Computed values

We ran rev-vdW-DF2 on GeO in P4/nmm (at 0.5 GPa) and found that its atomic volume is 14.1 Å³ per atom.

When Ba3ZrTi2O9 in Pmm2 (at 16 GPa) is calculated with DFT-r2SCAN, the atomic volume is 12.5 Å³ per atom.

We ran SevenNet-0 (machine-learned potential) on ordered W0.75Mo0.25O3 in Pmm2 (-3% uniaxial strain along [010]) and found that its atomic volume is 14.4 Å³ per atom.

We ran DFT-PBE on CdMgZn2Se2Te2 in Cmm2 and found that its atomic volume is 29.0 Å³ per atom.

When BAlN2 in P-4m2 (-1% biaxial strain in the (001) plane) is calculated with PET-OMAD-S (machine-learned potential), the atomic volume is 8.0 Å³ per atom.

When Pb2TiZrO6 in I4mm is calculated with MACE-MPA-0 (machine-learned potential), the atomic volume is 14.2 Å³ per atom.

When Ir4Ni4Ge3Si5 in Pm is calculated with MACE-MPA-0 (machine-learned potential), the atomic volume is 14.0 Å³ per atom.

We ran DFT-PBEsol on Ca3Ag3PAs2 in P-6 and found that its atomic volume is 20.1 Å³ per atom.

We ran DFT-r2SCAN on Co3NiSi8 in C2/m (+0.5% uniaxial strain along [010]) and found that its atomic volume is 12.6 Å³ per atom.

When InGa2As3 in Imm2 is calculated with DFT-r2SCAN, the atomic volume is 24.5 Å³ per atom.

We ran PET-MAD-S 1.6 (machine-learned potential) on CuGe3Te4 in Cmmm (at 6 GPa) and found that its atomic volume is 22.6 Å³ per atom.

Experiment gives LuTaO4 (P2/c) a volume of 11.92 Å³/atom (diffraction). We ran DFT-r2SCAN on LuTaO4 in Pmn21 and found that its atomic volume is 21.1 Å³ per atom.